DFT results

tetragonal Ag2MgI4 (P-42m) was studied in DD-PBE0, where its calculated band gap equals 4.07 eV.
4H-silicon carbide (P6_3mc) (initialized in the P63mc phase) was studied in GFN1-xTB (tight binding), where its calculated band gap equals 2.42 eV. As measured, it has a band gap of 3.3 eV (4H, approximate).
Within LAK, orthorhombic Mg2Pd2Al (Immm) (+1.5% [001] uniaxial strain) is found to have a calculated band gap of 0.00 eV.
orthorhombic zinc aluminate (Imma) was studied in HSEsol, where its calculated band gap equals 5.06 eV.
Within LDA, monoclinic sulfuric acid (C2/c) is found to have a calculated band gap of 6.42 eV.
Within HSE06, hexagonal molybdenum phosphide (P-6m2) (under biaxial strain of +1% in the (11-20) plane) is found to have a calculated band gap of 0.00 eV. Measurements on unstrained MoP (P-6m2) find a band gap of 0 eV (a metal, no gap).
orthorhombic indium antimonate (Cmcm) was studied in r2SCAN (remark: doubtful: two programs disagree under PBEsol), where its calculated band gap equals 1.45 eV.
monoclinic Be2Zn4S2Te3Se (C2) was studied in PBEsol, where its calculated band gap equals 1.33 eV.
Within HSE06, trigonal CaZn5Te6 (P-31m) is found to have a calculated band gap of 0.00 eV.
HfPdIn (P63/mmc) was studied in r²SCAN-L, where its calculated band gap equals 0.00 eV.
triclinic Bi5SbWO12 (P1) was studied in PBEsol, where its calculated band gap equals 2.03 eV.
tetragonal ZnPb2HgS4 (P-42m) was studied in LDA, where its calculated band gap equals 0.43 eV.
Within r2SCAN, TiTaMo2 (Pmmm) is found to have a calculated band gap of 0.00 eV.
triclinic Al2In2N2PAs (P1) was studied in r²SCANh, where its calculated band gap equals 1.63 eV.
rhombohedral Na3HgF6 (R3) was studied in HSE06 (remark: doubtful: a missing or small moment may come from starting with too little spin, or none), where its calculated band gap equals 0.00 eV.
Rb2In2SiGe3O12 (P1) (on the lattice of K2In2SiGe3O12) was studied in HISS+SOC, where its calculated band gap equals 5.82 eV.
Ba2CoIr3Cu2 (Pm) was studied in HSE06, where its calculated band gap equals 0.00 eV.
tetragonal SrCa2Al (P4/mmm) was studied in r2SCAN, where its calculated band gap equals 0.00 eV.
Within GW (G0W0@PBEsol), K3InBr4 (I4/mmm) (+2.4% biaxial strain in the (001) plane) is found to have a calculated band gap of 4.02 eV.
Within r2SCAN, monoclinic tricalcium tungstate (C2/m) ([100] axis strained by +3%, remaining dimensions unchanged) is found to have a calculated band gap of 3.47 eV. Measurements on unstrained Ca3WO6 (P21/c) find a band gap of 3.6 eV (powder, diffuse reflectance).
Within HSE06, hexagonal ordered Zr0.5Ti0.5N (P-6m2) is found to have a calculated band gap of 0.00 eV.
Within HISS, cubic Ba2GaNbO6 (Fm-3m) (under biaxial strain of +3% in the (111) plane) is found to have a calculated band gap of 5.24 eV.
monoclinic Pb2ZnSnSe4 (P2/m) was studied in HISS, where its calculated band gap equals 0.00 eV.
wurtzite BP (P63mc) (-3.6% uniaxial strain along [0001], other dimensions held) was studied in HISS, where its calculated band gap equals 1.96 eV. Experimentally, unstrained BP (F-43m) has a band gap of 2.0 eV (298 K).